Calculations on Ba2HgS5 (space group Pnma) with HSE06 yield an E_form of -1.29 eV/atom.
When MgB2 (P6/mmm) is measured, a = 3.085, c = 3.521 Å (polycrystal, 298 K, sintered 660 C 48 h, XRD Rietveld refinement). Calculations on hexagonal MgB2 with HSE06+D3 yield a cell length a of 3.041 Å and a lattice parameter c of 3.433 Å.
With HSE06, corrected for spin-orbit coupling, we obtain for Bi2ZnB2O7 (space group Pba2) a calculated minimum direct energy gap of 3.70 eV.
Measurements on Sc (P63/mmc) find a shear modulus of 29.4 GPa (α, hcp, 300 K), a Young's modulus of 74.4 GPa (α, 300 K), a Poisson's ratio of 0.279 (α), a C11 of 98.6 GPa (single crystal, 300 K), a C12 of 45.7 GPa (hcp, single crystal, 298 K) and a C13 of 29.4 GPa (α, close-packed hexagonal, single crystal, 300 K). With LDA, we obtain for hcp Sc a polycrystalline shear modulus G of 36.8 GPa, a tensile modulus (isotropic) of 92.2 GPa, an isotropic Poisson ratio ν of 0.252, a C11 of 114 GPa, a C12 of 40.6 GPa and a C13 of 33.6 GPa.
Calculations on tetragonal YPO4 with r2SCAN+rVV10 (remark: the highest polar mode's) yield a transverse optical phonon frequency at the Γ point of 1062 cm⁻¹.
With RPA, we obtain for AlB2-type YSi2 (on the r2SCAN structure) an E_coh of 4.90 eV/atom.
In experiments on Bi3(TeO6)(BO3) (P63), the volume is 13.97 Å³/atom (293 K, diffraction). Calculations on Bi3(TeO6)(BO3) (space group P63) with RPBE yield a mean atomic volume of 15.4 A^3/atom.
Calculations on Ag2CrO4 (space group Pnma) (on the r2SCAN structure) with LC-ωPBE yield a calculated minimum direct energy gap of 7.68 eV.
When K2Zn(CN)4 (Fd-3m) is measured, the volume is 22.41 Å³/atom (diffraction). Calculations on spinel-type K2Zn(CN)4 with r2SCAN+rVV10 yield a mean atomic volume of 21.7 A^3/atom.
As measured, Bi2O2(SeO3) (Aem2) has a = 11.425, b = 16.244, c = 5.487 Å (293 K, diffraction, on the paper's own axes). Calculations on α-Bi2O2(SeO3) (space group Aem2) with revPBE+D3 yield a cell length a of 11.372 Å, a lattice constant b of 16.381 Å and a lattice parameter c of 5.526 Å.
Measurements on GdNi (Cmcm) find a = 3.764, b = 10.329, c = 4.242 Å (diffraction, on the paper's own axes). Calculations on GdNi (space group Cmcm) with rVV10 yield a cell length a of 3.778 Å, a lattice constant b of 10.364 Å and a lattice parameter c of 4.245 Å.
With PBE, we obtain for RbTiO(PO4) (space group Pna21) an E_form of -2.60 eV/atom.
In experiments on Cu3NbS4 (P-43m), a = 5.501 Å (powder XRD). With B3LYP, we obtain for sulvanite-type Cu3NbS4 a cell length a of 5.683 Å.
Experimentally, MnIrSn (F-43m) has a volume of 19.69 Å³/atom (diffraction). Calculations on MnIrSn (space group F-43m) with PBE0 yield a mean atomic volume of 19.6 A^3/atom.
As measured, RhSe2 (Pa-3) has a = 5.982 Å (diffraction). With LAK, we obtain for pyrite-type RhSe2 a cell length a of 6.193 Å.
Calculations on pyrite-type NiSe2 (space group Pa-3) with HSE06+D3 (remark: D3 may have made this false) yield a calculated minimum direct energy gap of 1.01 eV.
Calculations on RbCuZrS3 (space group Cmcm) with B3LYP yield an E_form of -1.48 eV/atom.
With B3LYP, we obtain for Cu2MnAl Heusler alloy (space group Fm-3m) an E_form of -0.21 eV/atom.
As measured, HgIn2Te4 (I-42m) has a C33 of 44.7 GPa (defect stannite, single crystal, 77 K, ultrasonic), a C44 of 21.4 GPa (defect stannite, single crystal, ultrasonic pulse superposition) and a C66 of 24.1 GPa (defect stannite, single crystal, 77 K or room temperature, ultrasonic pulse superposition). With PBE0, we obtain for HgIn2Te4 (space group I-42m) a C33 of 35.8 GPa, a C44 of 17.8 GPa and a C66 of 25.3 GPa.
In experiments on CdCr2Se4 (Fd-3m), the bulk modulus is 81 GPa (powder, 300 K, synchrotron XRD in helium). Calculations on spinel CdCr2Se4 (space group Fd-3m) with PBE yield a B0 of 66 GPa.
Calculations on RbBiGeS4 (space group P21/c) with PBE yield a cell length a of 6.736 Å, a lattice constant b of 6.963 Å, a lattice parameter c of 18.303 Å and a lattice angle β of 107.61 deg.
In experiments on TeO2 (P41212), a = 4.81, c = 7.613 Å (paratellurite, tetragonal). With vdW-DF2, we obtain for alpha-TeO2 a cell length a of 5.066 Å and a lattice parameter c of 7.740 Å.
In the lab, BaIrO3 (Pm-3m) shows a volume of 13.79 Å³/atom (diffraction). With r2SCANh, we obtain for cubic perovskite BaIrO3 a mean atomic volume of 12.9 A^3/atom.
When FeSb2O4 (P42/mbc) is measured, a = 8.59, c = 5.92 Å (diffraction). With r2SCAN0, we obtain for FeSb2O4 (space group P42/mbc) a cell length a of 8.645 Å and a lattice parameter c of 5.859 Å.